Computed values

When rutile MgF$_{2}$ (pressurized to 6 GPa) is calculated with PET-OMAD-S (machine-learned potential) (remark: without LO-TO splitting), the highest phonon wavenumber at q = 0 (without LO–TO splitting) is 543 1/cm. Experiment gives MgF2 (rutile, P42/mnm) at ambient pressure a highest zone-centre phonon of 511.2 cm⁻¹ (single crystal, 300 K, Raman spectroscopy).
We ran PBEsol on ScAl$_{3}$N$_{4}$ [P3m1, #156] (remark: without LO-TO splitting) and found that its highest phonon wavenumber at q = 0 (without LO–TO splitting) is 796 1/cm.
We ran PET-OMAD-S (machine-learned potential) on B2 ScAg [Pm$\bar{3}$m, #221] (+2% uniaxial strain parallel to [001]) (remark: without LO-TO splitting) and found that its highest phonon wavenumber at q = 0 (without LO–TO splitting) is 171 1/cm.
We ran PBEsol on KNO3 [R3m] (remark: without LO-TO splitting) and found that its highest phonon wavenumber at q = 0 (without LO–TO splitting) is 1365 1/cm.
When TaGeC$_{2}$ [R3m, #160] is calculated with PET-OMat-S (machine-learned potential) (remark: without LO-TO splitting), the highest phonon wavenumber at q = 0 (without LO–TO splitting) is 655 1/cm.
We ran rev-vdW-DF2 on α-Ta2C [P-3m1] (at 9 GPa) (remark: without LO-TO splitting) and found that its highest phonon wavenumber at q = 0 (without LO–TO splitting) is 679 1/cm.
We ran PBEsol on Cs$_{2}$AgSbCl$_{6}$ double perovskite (+3.6% biaxial strain parallel to (111)) (remark: without LO-TO splitting) and found that its highest phonon wavenumber at q = 0 (without LO–TO splitting) is 255 1/cm. Measurements on unstrained Cs2AgSbCl6 (Fm-3m) find a highest zone-centre phonon of 288 cm⁻¹ (powder, Raman).
When rock-salt YS is calculated with PBE (remark: without LO-TO splitting), the highest phonon wavenumber at q = 0 (without LO–TO splitting) is 282 1/cm.